Calculated properties

Ti2VO5 in C2/c, temperature: 300 | Boltzmann equation in the hybrid HSE06 (remark: without scattering by spins, k-mesh untested) | HSE06-BTE ⟨κl⟩ at 300 K 8.99 W m⁻¹ K⁻¹ | phonon thermal conductivity κph in the direction where it is lowest, from the Boltzmann equation with HSE06 at 300 K 8.17 W m⁻¹ K⁻¹ | anisotropy factor κ_lat(max)/κ_lat(min) at T = 300 K from the BTE with the HSE06 hybrid functional 1.23
Na₃Pd₄Ge₄ in I4̄3m | DFT-r2SCAN | magnetization M 0.00 μB/atom
Mg₂Ag₅ in C2/c | DFT-r2SCAN | magnetization M 0.00 μB/atom
Nb₂Rh₅ in Cmmm, spin-orbit: if heavy | DFT-r2SCAN | line resistivity at 8 nm linewidth and 300 K (square cross-section, r2SCAN with any spin-orbit coupling correction) 24.3 μΩ·cm
HgP in R3̄m, (0001) facet | DFT-r2SCAN | specific surface energy 0.11 J/m^2
Ac₃BiO₇ in Cmcm, temperature: 300, mass of: Ac, mass: 138.9 | Boltzmann equation in r2SCAN, with Ac's mass set to 138.9 | share of κ_lat due to interband phonon tunnelling at 300 K (r2SCAN, Boltzmann equation, mass substitution on one element) 13.03 % | four-phonon contribution to the total scattering rate of heat-carrying phonons at 300 K with one element's mass modified (BTE, r2SCAN) 17.0 % | Λ50 at 300 K (phonon BTE, r2SCAN, mass of one element changed) 48.1 nm | κph,a (300 K, r2SCAN BTE, modified mass for one atomic species) 2.14 W m⁻¹ K⁻¹ | phonon thermal conductivity along the b axis at T = 300 K from r²SCAN Boltzmann transport calculations with the mass of one atomic species modified 3.42 W m⁻¹ K⁻¹ | phonon thermal conductivity in the c direction at 300 K from the BTE with r2SCAN force constants and one element assigned a different mass 4.50 W m⁻¹ K⁻¹
wurtz-stannite Cu₂CdSiSe₄ | DFT-r2SCAN | calculated smallest direct band-gap energy Eg,dir 0.80 eV
Cd3Hf2O7 in Cmc21 | DFT-r2SCAN | volume per atom 12.9 Å3/atom
Mg₂GeS₄ in Pnma | r2SCAN+rVV10 | magnetization M 0.00 μB/atom
Tl₂SiSe₃ in P1̄ | DFT-HSE06 | calculated E_gap 2.04 eV; vs experiment: Tl2SiSe3 (phase not stated): band gap = 2.1 eV
AuInSe2 in I-42m | DFT-r2SCAN | magnetization M 0.00 μB/atom
arsenopyrite-type RuSbTe | r2SCAN+rVV10 | formation energy from the elements -0.39 eV atom⁻¹
AlSiP in R3m, plane: (0 1 2), donors: 5, acceptors: 5, bias: 0.3 | HSE06 with spin-orbit coupling, on the junction's k-mesh | calculated energy gap Eg of the crystal forming the junction (spin-orbit interaction included) 1.73 eV
cubic Dy₂O₃ | G0W0 from r2SCAN (remark: 4f levels left out) | minimum vertical gap from one-shot GW before the excitonic correction 6.14 eV
rutile GeO₂ | DFT-HSE06 | calculated smallest direct band-gap energy Eg,dir 3.82 eV | calculated E_gap with SO coupling 3.82 eV | D_calc 6.25 g cm⁻³ | energy relative to the most stable decomposition products -457 meV atom⁻¹; vs experiment: band gap = 4.68 eV (rutile), band gap = 4.68 eV (rutile, 10 K, optical absorption), density = 6.239 g/cm³ (tetragonal, 298 K)
HgZn₂Te₃ in Cc | DFT-r2SCAN | aa component of the lattice thermal conductivity tensor at 300 K (BTE with r2SCAN force constants) 1.79 W m⁻¹ K⁻¹ | BTE-calculated b-direction phonon thermal conductivity κph at 300 K in r2SCAN 1.56 W m⁻¹ K⁻¹ | c-axis lattice thermal conductivity at 300 K from the Boltzmann transport equation with r2SCAN 1.84 W m⁻¹ K⁻¹ | phonon mean free path at 50% cumulative lattice thermal conductivity at 300 K (BTE, r2SCAN) 112.6 nm | average LTC at 300 K excluding isotope scattering, from r2SCAN Boltzmann transport calculations 1.76 W m⁻¹ K⁻¹ | τ_4ph⁻¹/τ_tot⁻¹ for heat-carrying modes (r2SCAN-BTE, T = 300 K) 22.7 %